With r2SCAN meta-GGA, we obtain for Hf2GeO6 [P-1] an enthalpy of formation of -3.1 eV/atom.
Calculations on 1T-CrTe2 with r2SCAN+rVV10 (remark: the magnetic order is undecided) yield a net spin moment of 0.9 μB per atom. In the lab, CrTe2 (P-3m1) shows a saturation moment per atom of 0.7 μB (magnetisation).
Calculations on orthorhombic perovskite BaCeO3 [Pnma, #62] with HSE06 hybrid DFT yield a reaction energy for O2 evolution of 7.20 eV per molecule and a weight fraction released as O2 in the first step of 1.2 %.
Calculations on the Cr2TiCN2 (01-11) surface [P-3m1, #164] with r2SCAN meta-GGA yield a surface formation energy of 2.3 J m-2.
Calculations on B2O2S [R32, #155] with HSE06 hybrid DFT yield a calculated energy gap of 4.8 eV.
Calculations on Zr2Ni6Al5 [Pm-3, #200] with revTPSS yield a volumetric mass density of 6.41 g cm⁻³ and a density of states at the Fermi level of 0.49 per eV per atom.
Calculations on Zn2PdIrS5 [Pm, #6] with r2SCAN+rVV10 yield a volumetric mass density of 5.92 g cm⁻³, a ΔE vs. competing phases of 128 meV/atom, a cohesive energy E_c of 4.01 eV/atom and a density of states at the Fermi level of 0.08 per eV per atom.
Calculations on the (001) surface of LaCo2B2 [I4/mmm] (no spin) with r2SCAN meta-GGA yield a vacuum work function of 1.9 eV.
Calculations on the (100) surface of SrFeC [P21/c] with r2SCAN meta-GGA yield an ionization potential (IP) of 2.0 eV.
Calculations on VBrF2 [I41/amd] with r2SCAN+U (remark: not an altermagnet) yield a current spin polarization along the optimal direction of 0.00 %, a largest altermagnetic band splitting of 0.00 eV and an average altermagnetic spin splitting of 0.000 eV.
Calculations on ordered FeGa1.5Al2.5 [P21, #4] with r2SCAN meta-GGA yield a net spin moment of 0.0 μB per atom.
Calculations on MoPNSe3 [C2/m, #12] with r2SCAN+rVV10 yield a calculated direct gap E_g^dir of 1.13 eV.